DFT results

r²SCAN run on Mo6GaSi11 (space group P21/m) finished: E_f = -0.42 eV per atom
r2SCAN+rVV10 run on anti-bixbyite magnesium arsenide, no spin finished: E_f = -0.78 eV per atom [experiment: Mg3As2 (cubic, Ia-3): formation enthalpy = -421 kJ/mol]
HSE run on Cu6Mg3As4S12 (space group #146) finished: E_f = -0.57 eV per atom
r2SCAN+U run on Ni5Cr2O8 (space group #2) finished: E_f = -1.56 eV per atom
r²SCAN run on Zr7Sb2N6 (space group P-3m1) finished: E_f = -1.61 eV per atom
r2SCANh run on Ag2CdSiTeSe3 (space group Cm) finished: E_f = -0.42 eV per atom
r²SCAN run on Cr2Zr2TiO12 (space group #2) finished: E_f = -2.65 eV per atom
r²SCAN run on Au5Al6O12 (space group #10) finished: E_f = -2.17 eV per atom
GGA-PBEsol run on Nb4Al4Si2C9 (space group P-3m1) finished: E_f = -0.29 eV per atom
r²SCAN run on Li2Ni2B (space group #127) finished: E_f = -0.19 eV per atom
r2SCAN+rVV10 run on Cs8PdI6 (space group #123) finished: E_f = -1.40 eV per atom
r²SCAN run on InAl(BO3)2 (space group R-3) finished: E_f = -2.63 eV per atom
r²SCAN run on Ag3Ga2Te5 (space group #5) finished: E_f = -0.25 eV per atom
r2SCAN+rVV10 run on wurtzite-stannite Ag2HgSnSe4 finished: E_f = -0.26 eV per atom
r²SCAN run on In4SiS8 (space group F-43m) finished: E_f = -0.61 eV per atom
r²SCAN run on SrB2S4 (space group #66) finished: E_f = -1.10 eV per atom
r²SCAN run on Nd2O3 (neodymium oxide) (space group #148) finished: E_f = -3.59 eV per atom [experiment: Nd2O3 (P-3m1): formation enthalpy = -1808 kJ/mol (powder, 298 K, solution calorimetry)]
r²SCAN run on Ni21Sn2B6 (space group Fm-3m) finished: E_f = -0.26 eV per atom
HSE run on Mg2Zn2Ta2O9 (space group #165) finished: E_f = -2.56 eV per atom
r²SCAN run on Zr6TaAlC8 (space group Fm-3m) finished: E_f = -0.74 eV per atom
r2SCAN+U run on CuNiAsO4 (space group #63) finished: E_f = -1.17 eV per atom
r²SCAN run on La4CuAu2As8 (space group P1) finished: E_f = -0.99 eV per atom
r2SCAN+rVV10 run on ScZr5ZnSb (space group #25) finished: E_f = -0.29 eV per atom
r2SCAN+U run on Co7CrAs16O48 (space group #12) finished: E_f = -1.45 eV per atom
r²SCAN run on Sr8Hf3Ge5O24 (space group #88) finished: E_f = -2.92 eV per atom
GGA-PBEsol run on Li7BaBi (space group #156) finished: E_f = -0.18 eV per atom
r2SCAN+rVV10 run on SnGe2S3 (space group Pmn21) finished: E_f = -0.35 eV per atom
r²SCAN run on SrCa(O2)(OH)2 (space group P2/m) finished: E_f = -2.02 eV per atom
HSE run on orthorhombic antiperovskite Ba3SiO finished: E_f = -1.27 eV per atom
r²SCAN run on Ag3CuS3 (space group #176), no spin finished: E_f = -0.01 eV per atom
r2SCAN+U run on NiTi(PO4)2 (space group #146) finished: E_f = -2.51 eV per atom
r2SCAN+rVV10 run on EuSc22HfTe12Se24 (space group #25) finished: E_f = -1.75 eV per atom